First-principles data

We ran HSE06 on π-ErBO₃ and found that its volume is 10.6 Å^3/atom. As measured, it has a volume of 10.79 Å³/atom (293 K, diffraction).
We ran r2SCAN+U on β-FeSO₄ and found that its magnetic moment per atom is 0.00 μB/atom.
We ran HSEsol on orthorhombic Be₂MgSe₃ (#36) and found that its formation enthalpy is -1.08 eV/atom.
When Ni3AgN (Pm-3m) is calculated with r²SCAN, the mass density is 9.07 g/cc, the energy relative to competing phases is 9 meV/atom, the cohesive energy is 4.32 eV/atom and the DOS at the Fermi level is 0.64 per eV per atom.
We ran r²SCAN on Mg2ZrO4 (C2/m) and found that its G is 63 GPa and its Young modulus is 165 GPa.
We ran r2SCAN, for its lowest face on trigonal Sn₂AgTe₃ (#164) and found that its specific surface energy is 0.24 J/m2 and its work function is 4.73 eV.
We ran GGA-PBEsol on Rb3Ta(O2)4 (I-42m) and found that its formation enthalpy is -1.48 eV/atom.
We ran HSE06 on orthorhombic SnHfO₄ (#65) and found that its magnetic moment per atom is 0.00 μB/atom.